DFT results

r²SCAN gives hexagonal BaSn₃ (No. 194) a Drude plasma energy of 5.2 eV, an rms electron speed at E_F of 0.94 ×10⁶ m/s, an ω_log of 7.1 meV, a λ-weighted rms phonon frequency √⟨ω²⟩ of 8.7 meV, an Eliashberg function moment 2∫ω α²F(ω) dω of 58 meV² and a phonon energy at which the cumulative electron-phonon coupling λ(ω) reaches half its total of 7.7 meV.
r²SCAN gives orthorhombic La₂Mg₄RhAg (No. 38) a Drude plasma energy of 3.0 eV, an rms electron speed at E_F of 0.40 ×10⁶ m/s, an ω_log of 10 meV, a λ-weighted rms phonon frequency √⟨ω²⟩ of 15 meV, an Eliashberg function moment 2∫ω α²F(ω) dω of 76 meV² and a phonon energy at which the cumulative electron-phonon coupling λ(ω) reaches half its total of 9.2 meV.
r²SCAN predicts that tetragonal RhGa₄Al (No. 140) has a ħω_p,a of 3.6 eV and a ħω_p,c of 5.0 eV.
r²SCAN gives MoAlB MAB phase a ħω_p,a of 4.2 eV, a plasma frequency along the b axis of 1.8 eV and a ħω_p,c of 3.0 eV.
r²SCAN gives YGe2 (Cmmm) a Drude plasma energy of 3.6 eV, an rms electron speed at E_F of 0.63 ×10⁶ m/s, an ω_log of 9.9 meV, a λ-weighted rms phonon frequency √⟨ω²⟩ of 13 meV, an Eliashberg function moment 2∫ω α²F(ω) dω of 110 meV² and a phonon energy at which the cumulative electron-phonon coupling λ(ω) reaches half its total of 10 meV.
r²SCAN predicts that orthorhombic TbCoSi₂ (No. 63) has a Drude plasma energy of 4.7 eV, an rms electron speed at E_F of 0.57 ×10⁶ m/s, an ω_log of 18 meV, a λ-weighted rms phonon frequency √⟨ω²⟩ of 24 meV, an Eliashberg function moment 2∫ω α²F(ω) dω of 280 meV² and a phonon energy at which the cumulative electron-phonon coupling λ(ω) reaches half its total of 16 meV.
r²SCAN gives tetragonal HfNi₄As₂ (No. 136) a Drude plasma energy of 3.4 eV, an rms electron speed at E_F of 0.26 ×10⁶ m/s, a total density of states at E_F (spin up + spin down) of 0.88 per eV per atom, a dimensionless electron–phonon coupling (EPC) strength λ of 0.45, a transport electron-phonon coupling constant of 0.47 and a phonon energy at 50% of the integrated transport EPC strength λ_tr of 15 meV.
r²SCAN gives Ta2Co (I4/mcm) a Drude plasma energy of 3.7 eV, an rms electron speed at E_F of 0.33 ×10⁶ m/s, an ω_log of 15 meV, a λ-weighted rms phonon frequency √⟨ω²⟩ of 18 meV, an Eliashberg function moment 2∫ω α²F(ω) dω of 170 meV² and a phonon energy at which the cumulative electron-phonon coupling λ(ω) reaches half its total of 14 meV.
r²SCAN gives antiperovskite SrPt₃P a Drude plasma energy of 3.7 eV, an rms electron speed at E_F of 0.47 ×10⁶ m/s, a total density of states at E_F (spin up + spin down) of 0.43 per eV per atom, a dimensionless electron–phonon coupling (EPC) strength λ of 4.08, a transport electron-phonon coupling constant of 2.95 and a phonon energy at 50% of the integrated transport EPC strength λ_tr of 2.9 meV.
r²SCAN gives tetragonal ThOs₂Si₂ (No. 139) a ħω_p,a of 3.5 eV and a ħω_p,c of 5.6 eV.
PBEsol with spin–orbit coupling predicts that tetragonal HfAu (No. 129) has a Drude plasma energy of 4.3 eV, an rms electron speed at E_F of 0.50 ×10⁶ m/s, an ω_log of 11 meV, a λ-weighted rms phonon frequency √⟨ω²⟩ of 13 meV, an Eliashberg function moment 2∫ω α²F(ω) dω of 47 meV² and a phonon energy at which the cumulative electron-phonon coupling λ(ω) reaches half its total of 12 meV.
Experiment gives IrTe2 (P-3m1) a plasma energy of 4.84 eV (single crystal, in the basal plane, 300 K, reflectance). PBEsol with spin–orbit coupling gives trigonal IrTe₂ a Drude plasma energy of 4.6 eV, an rms electron speed at E_F of 0.56 ×10⁶ m/s, an ω_log of 11 meV, a λ-weighted rms phonon frequency √⟨ω²⟩ of 13 meV, an Eliashberg function moment 2∫ω α²F(ω) dω of 120 meV² and a phonon energy at which the cumulative electron-phonon coupling λ(ω) reaches half its total of 10 meV.
r²SCAN predicts that orthorhombic TiNiP (No. 62) has a Drude plasma energy of 2.2 eV, an rms electron speed at E_F of 0.19 ×10⁶ m/s, a total density of states at E_F (spin up + spin down) of 0.62 per eV per atom, a dimensionless electron–phonon coupling (EPC) strength λ of 0.39, a transport electron-phonon coupling constant of 0.40 and a phonon energy at 50% of the integrated transport EPC strength λ_tr of 22 meV.
r²SCAN gives L10 PdZn a Drude plasma energy of 7.4 eV, an rms electron speed at E_F of 1.20 ×10⁶ m/s, an ω_log of 13 meV, a λ-weighted rms phonon frequency √⟨ω²⟩ of 16 meV, an Eliashberg function moment 2∫ω α²F(ω) dω of 44 meV² and a phonon energy at which the cumulative electron-phonon coupling λ(ω) reaches half its total of 14 meV.
r²SCAN gives orthorhombic BaNi₂Si₂ (No. 63) a ħω_p,a of 2.9 eV, a plasma frequency along the b axis of 3.4 eV and a ħω_p,c of 3.3 eV.
r²SCAN gives Sc3Cu4Si4 (Immm) a Drude plasma energy of 3.2 eV, an rms electron speed at E_F of 0.54 ×10⁶ m/s, an ω_log of 23 meV, a λ-weighted rms phonon frequency √⟨ω²⟩ of 28 meV, an Eliashberg function moment 2∫ω α²F(ω) dω of 110 meV² and a phonon energy at which the cumulative electron-phonon coupling λ(ω) reaches half its total of 25 meV.
PBEsol with spin–orbit coupling predicts that tetragonal HfTaN (No. 129) has a ħω_p,a of 5.3 eV and a ħω_p,c of 4.2 eV.
In the lab, LaPtGe (I41md) shows an electron–phonon coupling constant of 0.67 (tetragonal LaPtSi-type, ordered ternary variant of alpha-ThSi2, by McMillan's formula, specific heat and Tc). r²SCAN predicts that tetragonal LaPtGe (No. 109) has a Drude plasma energy of 3.0 eV, an rms electron speed at E_F of 0.37 ×10⁶ m/s, a total density of states at E_F (spin up + spin down) of 0.59 per eV per atom, a dimensionless electron–phonon coupling (EPC) strength λ of 0.95, a transport electron-phonon coupling constant of 1.02 and a phonon energy at 50% of the integrated transport EPC strength λ_tr of 8.8 meV.
r²SCAN predicts that tetragonal ScAu₄ (No. 87) has a Drude plasma energy of 4.7 eV, an rms electron speed at E_F of 0.72 ×10⁶ m/s, an ω_log of 11 meV, a λ-weighted rms phonon frequency √⟨ω²⟩ of 14 meV, an Eliashberg function moment 2∫ω α²F(ω) dω of 44 meV² and a phonon energy at which the cumulative electron-phonon coupling λ(ω) reaches half its total of 9.2 meV.
r²SCAN gives orthorhombic YNi₄Al (No. 65) a ħω_p,a of 3.8 eV, a plasma frequency along the b axis of 4.0 eV and a ħω_p,c of 4.1 eV.
r²SCAN gives cubic HoCu₄Ag (No. 216) a Drude plasma energy of 3.5 eV, an rms electron speed at E_F of 0.34 ×10⁶ m/s, a total density of states at E_F (spin up + spin down) of 0.59 per eV per atom, a dimensionless electron–phonon coupling (EPC) strength λ of 0.32, a transport electron-phonon coupling constant of 0.33 and a phonon energy at 50% of the integrated transport EPC strength λ_tr of 15 meV.
r²SCAN predicts that tetragonal ordered TiGa₀.₂Al₀.₈ (No. 123) has a Drude plasma energy of 4.9 eV, an rms electron speed at E_F of 0.44 ×10⁶ m/s, a total density of states at E_F (spin up + spin down) of 0.75 per eV per atom, a dimensionless electron–phonon coupling (EPC) strength λ of 0.38, a transport electron-phonon coupling constant of 0.41 and a phonon energy at 50% of the integrated transport EPC strength λ_tr of 22 meV.
r²SCAN gives orthorhombic CaLaAgSi₃ (No. 69) a Drude plasma energy of 3.1 eV, an rms electron speed at E_F of 0.44 ×10⁶ m/s, a total density of states at E_F (spin up + spin down) of 0.41 per eV per atom, a dimensionless electron–phonon coupling (EPC) strength λ of 0.51, a transport electron-phonon coupling constant of 0.51 and a phonon energy at 50% of the integrated transport EPC strength λ_tr of 16 meV.
GGA-PBEsol gives orthorhombic Pd₅Al (No. 62) a Drude plasma energy of 4.5 eV, an rms electron speed at E_F of 0.43 ×10⁶ m/s, a total density of states at E_F (spin up + spin down) of 0.61 per eV per atom, a dimensionless electron–phonon coupling (EPC) strength λ of 0.18, a transport electron-phonon coupling constant of 0.18 and a phonon energy at 50% of the integrated transport EPC strength λ_tr of 15 meV.